Calculations on trigonal Nb2Co8NiTa (P3m1) with PBEsol yield a calculated band gap of 0.00 eV.
With MACE-MPA-0 (machine-learned potential), we obtain for cubic Mn3FeRu12 (Im-3m) (remark: without LO-TO splitting) a highest zone-center phonon of 189 cm-1.
Calculations on orthorhombic Ni2PdSn (Ama2) (P = 4 GPa) with MS0 yield a density of states within about 0.2 eV of the Fermi level of 0.575 states/eV per atom.
With SevenNet-0 (machine-learned potential), we obtain for triclinic ordered AgCd0.5Zn1.5GaS4 (P1) (under uniaxial strain of -1.5% in the [010] direction) an energy relative to the unstrained cell of 0.868 meV/atom and a uniaxial stress, positive in tension of -0.836 GPa.
With PET-OMAD-S (machine-learned potential), we obtain for Cu2HgHfS3Se (Cm) a bulk modulus of 73 GPa.
Calculations on monoclinic Ag2Cu5 (C2/c) with PBEsol yield a density of states within about 0.4 eV of the Fermi level of 0.309 states/eV per atom.
With r2SCAN+D3(BJ), we obtain for orthorhombic C8O4Se2 (Pnnm) a lattice constant a of 4.036 Å, a lattice constant b of 8.894 Å, a lattice constant c of 11.56 Å, a density of 2.545 g/cm³, a mean distance to the nearest neighbour of 1.347 Å and a shortest distance from C to its first shell of neighbours of 1.200 Å. Experimentally, it has a = 4.155, b = 8.943, c = 11.601 Å (diffraction, on the paper's own axes).
With r2SCAN, we obtain for tetragonal SiIn (I-4m2) a density of states within about 0.2 eV of the Fermi level of 0.454 states/eV per atom and a mean Fermi velocity of 10.42 10⁵ m/s.
With LDA, we obtain for TlSnSbBr6 (P312) (remark: doubtful: it includes the strain energy of another functional's geometry) a formation energy of -0.91 eV/atom.
Calculations on orthorhombic titanium orthosilicate (TiSiO4) (Cmmm) with rigid-ion Morse (force field) (remark: without LO-TO splitting) yield a highest zone-center phonon of 953 cm-1.
Calculations on CsKSe (P4/nmm) with SevenNet-0 (machine-learned potential) yield a volume of 41.1 Å³/atom.
Calculations on Hf2Cu2PbSiAs2 (P-4m2) with HSE06 yield a calculated band gap of 0.00 eV.
With LDA, we obtain for trigonal Zr3Br2Cl4 (P3m1) an electron effective mass of 0.67 m_e.
With PBEsol, we obtain for rhombohedral CoPtAl2 (R3) a density of 9.709 g/cm³, a mean distance to the nearest neighbour of 2.427 Å, a lattice constant a of 6.688 Å and a lattice constant c of 16.32 Å.
Calculations on Ga2Al3N4P (I-4m2) with PET-OMAD-S (machine-learned potential) yield a shear modulus (Hill average) of 78.07 GPa, a Young's modulus (Hill average) of 201.4 GPa, an elastic constant C11 of 258.5 GPa, an elastic constant C12 of 96.11 GPa, an elastic constant C13 of 131.3 GPa and an elastic constant C33 of 205.7 GPa.
With PBEsol+DMFT, we obtain for orthorhombic Fe2YO (Imma) (uniaxial [010] strain of -1.5%, laterally clamped) (remark: doubtful: the result may have an error that comes from the set-up or the analysis) a largest lasting moment of a d shell in the paramagnet of 0.877 μB, a largest instantaneous moment of a d shell of 1.925 μB and a mass enhancement of the quasiparticles of 2.447.
With PBEsol, we obtain for monoclinic SnZn2SeS2 (C2/m) a formation energy of -0.38 eV/atom.
With r2SCAN, we obtain for cubic MoMnAs (P-43m) (under uniaxial strain of +1.5% in the [110] direction) a density of 8.110 g/cm³, a mean distance to the nearest neighbour of 2.431 Å, a shortest distance from Mn to its first shell of neighbours of 2.364 Å, a longest distance from Mn to its first shell of neighbours of 2.555 Å and a mean transverse strain of -0.483 %.
Calculations on CeWO4 (C2/c) with PBEsol yield a magnetic moment of 0.16 μB/atom.
With PET-OMat-S (machine-learned potential), we obtain for LaYbH2O4 (Pm) (-2.4% biaxial strain in the (100) plane) a volume of 11.7 Å³/atom.
Calculations on monoclinic MgHg2S3 (Cm) (Cm-ordered) with LDA yield an electron effective mass of 0.07 m_e.
Calculations on Cu2TiN2 (P-3m1) with PET-MAD-S 1.6 (machine-learned potential) yield a volume of 10.1 Å³/atom.
With rVV10, we obtain for rhombohedral GeBi2Te4 (R-3m) (biaxially strained by +1% in the (10-10) plane) a calculated smallest direct gap of 0.538 eV. As measured, unstrained GeBi2Te4 (R-3m) has an optical gap of 0.23 eV (298 K).
Calculations on rhombohedral Ti5C4O (R-3m) with SOGGA yield a volume of 9.8 Å³/atom.